Computed values

With r²SCAN, we obtain for cesium silver hafnium selenide (Cs2Ag2HfSe4) (#21) a me* of 0.35 mₑ. Calculations on A-type lanthanum(III) oxide (-1% axial strain in the [11-20] direction) with WC (remark: doubtful) yield a me* of 1.37 mₑ. With DD-r2SCANH, we obtain for Ca3V2O8 (calcium orthovanadate) (#12) (-2.25% axial strain in the [010] direction) a theoretical E_gap of 6.1 eV. Experiment gives unstrained Ca3V2O8 (R3c) a band gap of 3.55 eV (powder, UV-vis diffuse reflectance). With r²SCAN, we obtain for strontium lead titanium oxide (Sr3PbTi2O9) (#164) (fixed Sr3PbSn2O9 cell) a median of the optical transition energies of 5.995 eV. With PBEsol, we obtain for LiAgCu4Ga2S8 (#38) (under 10 GPa pressure) a density of electronic states g(E) within roughly 0.4 eV on either side of the Fermi level of 0.541 states/eV per atom. With PBEsol, we obtain for Fe2C (diiron carbide) (#140) a total magnetic moment per atom of 1.1 Bohr magnetons per atom. In experiments on Fe2C (ε), the saturation moment per atom is 1.15 μB. With LDA, we obtain for CS2 (Pbcn) (at 1.5 GPa) an enthalpy relative to the P42/mnm phase of -12.12 meV per atom. Calculations on CaY2Au2AgIn3 (#8) with r2SCAN+rVV10+SOC (remark: doubtful: it includes the strain energy of another functional's geometry) yield a configurational energy (Amm2 ordering taken as zero) of -3.016 meV per atom.